Rb2SrCdAs2 (P-4m2) was studied in vdW-DF3-opt2, where its computed smallest direct gap equals 0.516 eV. NaBiTi$_{2}$O$_{6}$ (P4mm, tetragonal) was studied in PBE0, where its computed smallest direct gap equals 4.810 eV. Experiment gives NaBiTi2O6 (alloy, R3c) a band gap of 3.26 eV (diffuse reflectance). Within HSE06, Sc$_{2}$Se$_{3}$ (R$\bar{3}$, rhombohedral) is found to have a computed smallest direct gap of 2.119 eV. When Sc2Se3 (Fddd) is measured, the band gap is 2.13 eV. C5FeO5 (C2/c) (+2.4% biaxial strain in the (100) plane, other dimensions held) was studied in HSE06+D3, where its computed smallest direct gap equals 4.973 eV. ordered AlTe$_{0.5}$Se$_{0.5}$ (P$\bar{3}$m1, trigonal) was studied in r2SCAN, where its computed smallest direct gap equals 1.949 eV. Cu2SiSe3 (Cc) (+3% biaxial strain in the (100) plane) was studied in LC-ωPBE, where its computed smallest direct gap equals 5.845 eV and its median energy of the optical transitions equals 10.22 eV. C$_{23}$H$_{11}$F$_{5}$O$_{2}$S$_{2}$ (P$\bar{1}$, triclinic) was studied in HSE06+D3(BJ), where its computed smallest direct gap equals 2.217 eV. Within PBEsol+D3(BJ), C$_{7}$H$_{10}$O$_{5}$ (P1, triclinic) (at 1 GPa) is found to have a computed smallest direct gap of 4.712 eV. RbAlS$_{2}$ (C2/c, monoclinic) was studied in r2SCAN+D3(BJ), where its computed smallest direct gap equals 3.898 eV. Within HSE06, Lu$_{6}$TeO$_{12}$ (R$\bar{3}$, rhombohedral) is found to have a computed smallest direct gap of 4.731 eV. KrF$_{3}$ (P2$_{1}$/c, monoclinic) (at 1 GPa) was studied in evGW@r2SCAN, where its computed smallest direct gap equals 7.993 eV. Within B3LYP, Ag$_{2}$ZnSiTe$_{4}$ (I$\bar{4}$, tetragonal) is found to have a computed smallest direct gap of 1.791 eV. Within LDA, Sr$_{2}$ZrO$_{2}$Se$_{2}$ (I4/mmm, tetragonal) is found to have a computed smallest direct gap of 1.520 eV. ZnGeO$_{3}$ (Cmcm, orthorhombic) was studied in PBEsol (remark: doubtful), where its computed smallest direct gap equals 1.798 eV. Within HSE12, Rb$_{2}$LiInH$_{6}$ (Fm$\bar{3}$m, cubic) is found to have a computed smallest direct gap of 2.853 eV and a hole mass (harmonic mean over directions) of 0.498 m_e. Within HISS, C$_{3}$H$_{12}$AlN (R3m, rhombohedral) (at 1 GPa) is found to have a computed smallest direct gap of 7.441 eV. Within HSE06, PbTe$_{2}$ (Pa$\bar{3}$, cubic) is found to have a computed smallest direct gap of 1.144 eV. Within HSE06, RbMgAgTe2 (I-4m2) is found to have a computed smallest direct gap of 2.328 eV. Within HSEsol, ordered Mg$_{0.5}$Zn$_{0.25}$Hg$_{0.25}$S$_{0.25}$Se$_{0.75}$ (Pm, monoclinic) is found to have a computed smallest direct gap of 1.730 eV. Within HSE06, ordered Cd$_{0.2}$Hg$_{0.6}$Mg$_{0.2}$Te (R3m, rhombohedral) (at 1.5 GPa) is found to have a computed smallest direct gap of 0.597 eV. HfNb$_{3}$O$_{6}$ (R$\bar{3}$, rhombohedral) was studied in PBEsol, where its computed smallest direct gap equals 1.212 eV. ordered In$_{0.625}$Ga$_{0.375}$N (C222, orthorhombic) was studied in mBJ, where its computed smallest direct gap equals 1.494 eV. Within r2SCAN, MoW2Se4Te2 (P3m1) is found to have a computed smallest direct gap of 0.923 eV. Ba2HfO4 (I4/mmm) (+1% biaxial strain in the (110) plane, other dimensions held) was studied in PBEsol, where its computed smallest direct gap equals 3.582 eV. Within DSH, Cs$_{3}$NbO$_{2}$S$_{2}$ (Imm2, orthorhombic) (on the lattice of Cs3VO2S2) is found to have a computed smallest direct gap of 5.552 eV. Bi$_{4}$Sb$_{2}$Se$_{9}$ (Cm, monoclinic) was studied in rev-vdW-DF2 (remark: doubtful: the gap is so narrow that the bands may be crossed or inverted), where its computed smallest direct gap equals 0.042 eV. ordered Ba$_{0.5}$Sr$_{0.5}$O$_{2}$ (C2/m, monoclinic) (at 12 GPa) was studied in WC, where its computed smallest direct gap equals 2.292 eV. Within DD-RSH-CAM, C$_{16}$H$_{4}$F$_{6}$P$_{2}$S$_{2}$ (P$\bar{1}$, triclinic) is found to have a computed smallest direct gap of 3.257 eV. Within rev-vdW-DF2, Se (C222$_{1}$, orthorhombic) is found to have a computed smallest direct gap of 1.263 eV. Measurements on Se (P3221) find a smallest direct gap of 1.95 eV (at an unstated temperature). SnPb2STe2 (Imm2) was studied in revM06, where its computed smallest direct gap equals 1.734 eV. Within HSE06, ordered Hg$_{0.125}$Mg$_{0.875}$S$_{0.75}$Se$_{0.25}$ (P3m1, trigonal) is found to have a computed smallest direct gap of 2.386 eV and a median energy of the optical transitions of 7.742 eV. Within HSE06, ordered FeTe$_{0.5}$Se$_{0.5}$S (Pm, monoclinic) (+3% biaxial strain in the (100) plane) is found to have a computed smallest direct gap of 0.664 eV.